crystal, space group, case, theory, result, measured
L12 Fe₃Pt, "Pm3̄m, #221", -, PBE, N(E) within ~0.2 eV of E_F 1.128 states/eV per atom; degree of spin polarisation around E_F -37.96 %; highest spin moment of any atom 2.598 Bohr magnetons, ordered moment = 2.7 μB (for Fe)
ordered ScGe₀.₅Si₀.₅, "Amm2, #38", (001)-plane biaxial strain: +1%, PBE, N(E) within ~0.2 eV of E_F 0.514 states/eV per atom; average v_F 4.362 10⁵ m/s; strain energy per atom 2.773 meV per atom; mean in-plane stress (negative in compression) 2.306 GPa, -